DFT results

alpha-CdO₄S(100) in Pmn2₁, No. 31 (9.8 Å thick film) was studied in PBE+D3, where its VBM depth below vacuum equals 7.6 eV.
Within DFT (PBE), C₃Nb₂TaV in R3m, No. 160 is found to have an average DOS within approximately ±0.4 eV of the Fermi level of 0.432 states/eV per atom.
Within DFT (PBE), Al₃AsP₂(112̄0) in P3m1, No. 156 (7.9 Å thick film) is found to have a specific surface energy of 0.8 J/m^2.
Within r²SCAN+rVV10, a sheet of graphite (C) in P6₃/mmc, No. 194 (2 monolayers) (remark: doubtful) is found to have an E_vac − E_F of 4.3 eV. In experiments on C (bilayer graphene on H-terminated SiC, P63/mmc), the work function is 4.92 eV (few layers, 2 layers, frequency-modulated Kelvin probe force microscopy).
Within SevenNet-0 (machine-learned potential), As₂BrClMg₄ in P2/m, No. 10 is found to have a mixing energy relative to Mg₂AsBr and Mg₂AsCl in the R3̄m structure of -10.50 meV atom⁻¹.
Within DFT (PBEsol), C₂SiTi in P6₃mc, No. 186 is found to have a calculated largest spacing between adjacent energy levels near the Fermi level of 0.989 eV and a calculated energy gap between occupied and unoccupied states of 0.989 eV.
Within DFT (PBE), diamond cubic Si in Fd3̄m, No. 227 is found to have a B_0 of 89 GPa. In experiments on it, the bulk modulus is 102 GPa (diamond structure, single crystal).
Within vdW-DF-cx, GeRh(001) in Pnma, No. 62 (6.5 Å thick film) (remark: doubtful: it includes the strain energy of another functional's geometry) is found to have a specific surface energy of 1.9 J/m^2.
Au2Bi in Fd-3m was studied in PBE+D3 (remark: doubtful), where its average DOS within approximately ±0.4 eV of the Fermi level equals 0.228 states/eV per atom.
Within revPBE+D3(BJ), β-cristobalite O₂Si(110) in I4̄2d, No. 122 (10.7 Å thick film) (remark: doubtful: it includes the strain energy of another functional's geometry) is found to have a specific surface energy of 1.9 J/m^2. As measured, O2Si (amorphous) has a mean surface energy of 0.259 J/m² (296 K, heat of solution).
GeN₄Si₂ in P2₁/m, No. 11 was studied in HSE06 hybrid DFT, where its calculated band gap equals 4.9 eV.
ordered PbSe₀.₈Te₀.₂(100) in C2/m, No. 12 (6.3 Å thick film) was studied in DFT (PBEsol), where its calculated band gap equals 0.5 eV.